{"formula": "palmierite-type Ba₃V₂O₈", "xc": "r²SCANh", "computed band gap [eV]": 5.15, "experiment": "optical gap = 4.0 eV (rhombohedral, fundamental absorption boundary, optical absorption)"}
{"formula": "marcasite FeTe₂", "sg": "Pnnm", "xc": "PBE+U", "volume [Å³ per atom]": 27.4, "experiment": "volume = 21.44 Å³/atom (diffraction)"}